Calculations on MgIn2N2 (space group R-3m) with HSE06 yield a theoretical minimum vertical gap between the valence and conduction bands of 1.13 eV and a theoretical band gap including spin-orbit coupling of 1.06 eV.

Calculations on Cu2CdGeTe3S (space group No. 8) with HSE06 yield a theoretical minimum vertical gap between the valence and conduction bands of 0.83 eV.

Calculations on Zn2BeO3 (space group No. 36) with HSE06 yield a theoretical minimum vertical gap between the valence and conduction bands of 3.98 eV.

With HSE06, we obtain for Na4MgF6 (space group No. 167) a theoretical minimum vertical gap between the valence and conduction bands of 8.62 eV.

With HSE06, we obtain for Bi2Mg4O9 (space group P-3c1) a theoretical minimum vertical gap between the valence and conduction bands of 3.03 eV, a density ρ of 6.40 g/cm³ and a formation energy with respect to competing phases of 20 meV/atom.

With HSE06, we obtain for GaAlN2 (space group Pna21) a theoretical minimum vertical gap between the valence and conduction bands of 4.40 eV and a theoretical band gap including spin-orbit coupling of 4.40 eV.

Calculations on Ba3GeO5 (space group No. 140) with HSE06 yield a theoretical minimum vertical gap between the valence and conduction bands of 4.55 eV.

With HSE06, we obtain for KMnF4 (space group P21/c) a theoretical minimum vertical gap between the valence and conduction bands of 4.02 eV.

Experimentally, CdF2 (Fm-3m) has a smallest direct gap of 8.4 eV. Calculations on fluorite CdF2 (space group Fm-3m) with r²SCAN yield a theoretical minimum vertical gap between the valence and conduction bands of 4.30 eV.

With HSE06, we obtain for Ba2GeTe2S2 (space group No. 11) a theoretical minimum vertical gap between the valence and conduction bands of 1.78 eV.

Calculations on Ca3Al2P4 (space group No. 15) with HSE06 yield a theoretical minimum vertical gap between the valence and conduction bands of 1.89 eV.

With HSE06, we obtain for CsSm5Te8 (space group No. 12) (remark: 4f levels left out) a theoretical minimum vertical gap between the valence and conduction bands of 1.67 eV and a theoretical band gap including spin-orbit coupling of 1.26 eV.

With HSE06, we obtain for TbBi2O4Br (space group No. 123) (remark: 4f levels left out) a theoretical minimum vertical gap between the valence and conduction bands of 2.82 eV and a theoretical band gap including spin-orbit coupling of 2.06 eV.

Calculations on Ga3SbTe3 (space group No. 8) with HSE06 yield a theoretical minimum vertical gap between the valence and conduction bands of 0.75 eV.

Calculations on ZnGaPS (space group No. 160) with HSE06 yield a theoretical minimum vertical gap between the valence and conduction bands of 2.85 eV and a theoretical band gap including spin-orbit coupling of 2.74 eV.

Experiment gives KF (Fm-3m) a band gap of 11.0 eV. With HSE06, we obtain for rock salt KF a theoretical minimum vertical gap between the valence and conduction bands of 8.40 eV.